DFT results

r2SCAN+D4 gives C3H5N3O8 [Cmc21] (at 2 GPa) a volume of 9.1 Å³/atom. In the lab, C3H5N3O8 (Cmc21) at ambient pressure shows a volume of 10.48 Å³/atom (293 K, diffraction). PET-OMAD-S (machine-learned potential) gives NbPdSi [Pnma] (-1.2% biaxial strain in the (010) plane) a volume of 14.6 Å³/atom. PBEsol predicts that TiVN2 [R-3m] (under biaxial strain of -0.75% in the (0001) plane) has a volume of 8.8 Å³/atom. HSE06 gives ZnTe [P6422] (-1% biaxial strain in the (10-10) plane) a volume of 25.8 Å³/atom. In the lab, unstrained ZnTe (F-43m) shows a volume of 28.08 Å³/atom (diffraction). CHGNet 0.3.0+D3(BJ) (machine-learned potential) gives CH7N7O4 [Pc] (at 3 GPa) (remark: doubtful: it relaxed to a cell whose proportions differ from the given one's by over 8%) a volume of 7.8 Å³/atom. In experiments on CH7N7O4 (Pc) at ambient pressure, the volume is 9.59 Å³/atom (293 K, diffraction). PBEsol predicts that Sc2Zr3Co2 [C2/m] (at 4.5 GPa) has a volume of 18.1 Å³/atom. rVV10 gives TiMnFePt [F-43m] (under biaxial strain of +0.75% in the (001) plane) a volume of 14.3 Å³/atom. PBEsol predicts that IrAl8 [I4/mmm] has a volume of 15.3 Å³/atom. r2SCAN gives Sr4AuZn3 [Pmm2] (under biaxial strain of -3% in the (001) plane) a volume of 30.3 Å³/atom. LDA predicts that Cs2SiF6 [Fm-3m] has a volume of 16.4 Å³/atom. When Cs2SiF6 (Fm-3m) is measured, the volume is 19.52 Å³/atom (diffraction). EAM (force field) gives Mo2Ni7 [C2/m] (remark: doubtful: it relaxed to a cell whose proportions differ from the given one's by over 8%) a volume of 12.2 Å³/atom. r2SCAN gives La2Pd3CuGa4 [P-4m2] a volume of 19.4 Å³/atom.